At the G0W0@r²SCAN (with r²SCAN's spin-orbit coupling added) level, Li2TeO4 (space group P4122) shows a calculated smallest direct gap from G0W0 with spin-orbit coupling of 5.64 eV and a calculated energy difference between the lowest direct and fundamental quasiparticle gaps (G₀W₀ including spin–orbit coupling) of 0.02 eV.

At the r²SCAN level, the Zn3MgO4(010) surface (space group Pmc2_1, No. 26) (remark: on (010), C next to Zn, H to O) shows an E_a(CH4(g) dissociative adsorption, r2SCAN) of 0.77 eV, a dissociation barrier of adsorbed CH4 (r2SCAN) of 0.95 eV, a r2SCAN transition-state energy for CH4 dissociation of 0.77 eV and a r²SCAN co-adsorption energy of adjacent CH4 fragments of 0.17 eV.

When TaYO4 (P2/c) is measured, the volume is 12.25 Å³/atom (diffraction). According to r²SCAN, M'-TaYO4 (space group P2/c, No. 13) has a volume per atom of 12.3 Å³ per atom.

At the r²SCAN level, the Pa3LuN4(110) surface (space group P4/nmm, No. 129) shows a work function φ of 2.29 eV.

According to r²SCAN, InNiLa3S7 (space group P6_3, No. 173) has a calculated energy gap of 1.70 eV.

According to an optimally tuned hybrid (PBE-based), CdCl2 (space group R-3m) has a short-range HFX fraction α_SR (tuned) of 39.8 % and a spatial spread of the Wannier orbital on which the hybrid functional is tuned of 1.76 Å².

At the r²SCAN+rVV10 level, ZrSc2Te4 (space group Cmmm, No. 65) shows a ρ of 5.92 g/cm^3, a formation energy with respect to competing phases of 56 meV atom⁻¹, a cohesive energy of 4.77 eV/atom and an electronic density of states at the Fermi level N(E_F) of 0.61 per eV per atom.

At the r²SCAN+rVV10 level, InKGe4Se9S (space group C2, No. 5) shows a volume per atom of 35.4 Å³ per atom.

According to HSE, Al4SrO7 (space group P6_3/m, No. 176) has a HSE06 Fermi surface complexity factor for electrons of 1, a HSE06 conduction-band effective mass in the light-mass direction of 0.45 m0, a m_e* (HSE06, heaviest direction) of 0.51 m0, a minimum same-k energy spacing from the lowest conduction band to the next near the conduction band minimum in HSE06 of 0.58 eV, an assured electron Fermi-surface complexity factor N_v*K* at the HSE06 level of 1 and an assured electron density-of-states effective mass (HSE06) of 0.46 m0.

According to r²SCAN, Hf4C3As (space group P63/mmc) has a volume per atom of 14.1 Å³ per atom.

At the r²SCAN level, Ni2Rh2As5 (space group P-6m2) shows a shear modulus μ of 45 GPa and a Young's modulus E of 123 GPa.

At the HSE level, Al4FeMn2Si2 (space group I4/mmm, No. 139) shows a calculated energy gap of 1.78 eV.

According to r²SCAN, Al7MgLu7SiO24 (space group P1, No. 1) has a ρ of 7.89 g/cm^3, a formation energy with respect to competing phases of 46 meV atom⁻¹ and a cohesive energy of 6.76 eV/atom.

At the r²SCAN level, ZrAl2O5 (space group Cmcm, No. 63) shows a formation energy per atom of -3.38 eV/atom.

At the r²SCAN level, GaSc2YSrSiS2 (space group Pmmn, No. 59) shows a volume per atom of 21.5 Å³ per atom.

According to r²SCAN+rVV10, the (10-11) surface of In2PbP2 (space group P63/mmc) has a specific surface energy of 0.72 J m⁻².